DFT results

CV<sub>2</sub> [P-3m1]
functional: DFT-r2SCAN
remark: without LO-TO splitting
ω<sub>max</sub>(Γ): 684 1/cm

1T-TaS2 [P-3m1], +1.2% biaxial strain in the (0001) plane
functional: DFT (LDA)
remark: without LO-TO splitting
ω<sub>max</sub>(Γ): 377 1/cm
experiment: unstrained TaS2 (2H, P63/mmc): highest zone-centre phonon = 404 cm⁻¹ (single crystal, 300 K, Raman spectroscopy)

Hf<sub>4</sub>CO [P2/m]
functional: DFT-r2SCAN
remark: without LO-TO splitting
ω<sub>max</sub>(Γ): 577 1/cm

Ag<sub>2</sub>TeI<sub>4</sub> [I4/m]
functional: MACE-MPA-0 (machine-learned potential)
remark: without LO-TO splitting
ω<sub>max</sub>(Γ): 131 1/cm

PbCdN<sub>2</sub> [I-42d]
functional: WC
remark: without LO-TO splitting
ω<sub>max</sub>(Γ): 514 1/cm

ZrN (zirconium mononitride) [P-62m], under biaxial strain of +2.4% in the (0001) plane
functional: DFT (LDA)
remark: without LO-TO splitting
ω<sub>max</sub>(Γ): 642 1/cm

CuPt<sub>2</sub>W [P4/mmm], (100)-plane biaxial strain: +1.5%, cell clamped out of plane
functional: DFT-HSE06
remark: without LO-TO splitting
ω<sub>max</sub>(Γ): 193 1/cm

Pb<sub>3</sub>SO<sub>4</sub>I<sub>2</sub> [Amm2]
functional: DFT-PBEsol
remark: without LO-TO splitting
ω<sub>max</sub>(Γ): 640 1/cm

InZn<sub>3</sub>Ba [I4mm]
functional: PET-MAD-S 1.6 (machine-learned potential)
remark: without LO-TO splitting
ω<sub>max</sub>(Γ): 155 1/cm

CdZnHgSe<sub>3</sub> [Cc], under uniaxial strain of -1% in the [010] direction
functional: DFT-r2SCAN
remark: without LO-TO splitting
ω<sub>max</sub>(Γ): 209 1/cm

Au<sub>3</sub>Hf<sub>2</sub>Mg [P4/mmm], at a pressure of 10 GPa
functional: DFT-PBEsol
remark: without LO-TO splitting
ω<sub>max</sub>(Γ): 284 1/cm

AlReNb<sub>6</sub> [Pm-3]
functional: DFT-PBEsol
remark: without LO-TO splitting
ω<sub>max</sub>(Γ): 307 1/cm

Ru2AlSi [Fm-3m], +1% uniaxial strain along [110], other dimensions held
functional: DFT-PBEsol
remark: without LO-TO splitting
ω<sub>max</sub>(Γ): 354 1/cm

LuScIn4S8 [C2/m], -1% biaxial strain in the (010) plane
functional: DFT-r2SCAN
remark: without LO-TO splitting
ω<sub>max</sub>(Γ): 300 1/cm

Sr<sub>2</sub>N<sub>2</sub>H [C2/c]
functional: PET-OMat-S (machine-learned potential)
remark: without LO-TO splitting
ω<sub>max</sub>(Γ): 1251 1/cm

BeCd<sub>4</sub>Te<sub>5</sub> [R3m]
functional: DFT-PBEsol
remark: without LO-TO splitting
ω<sub>max</sub>(Γ): 461 1/cm

PbCaSO<sub>6</sub> [P312]
functional: DFT-r2SCAN
remark: without LO-TO splitting
ω<sub>max</sub>(Γ): 712 1/cm

K<sub>4</sub>SeTe [R-3m]
functional: DFT-PBEsol
remark: without LO-TO splitting
ω<sub>max</sub>(Γ): 126 1/cm

BeRb<sub>4</sub>As<sub>2</sub> [R-3m]
functional: DFT-r2SCAN
remark: without LO-TO splitting
ω<sub>max</sub>(Γ): 781 1/cm

Sc3C2 [P-3m1], at 10 GPa
functional: DFT-r2SCAN
remark: without LO-TO splitting
ω<sub>max</sub>(Γ): 593 1/cm

ZnHgPb<sub>2</sub>S<sub>4</sub> [P3m1]
functional: DFT-HSE06
remark: without LO-TO splitting
ω<sub>max</sub>(Γ): 300 1/cm

B4P2AsSb [Pmm2], at 5 GPa
functional: DFT-PBEsol
remark: without LO-TO splitting
ω<sub>max</sub>(Γ): 763 1/cm

Ga2SiTe [I-42d], +1% uniaxial strain along [001]
functional: DFT-r2SCAN
remark: without LO-TO splitting
ω<sub>max</sub>(Γ): 406 1/cm

Ga4As2BiP [I-4], -0.8% biaxial strain in the (110) plane
functional: PET-OMat-S (machine-learned potential)
remark: without LO-TO splitting
ω<sub>max</sub>(Γ): 314 1/cm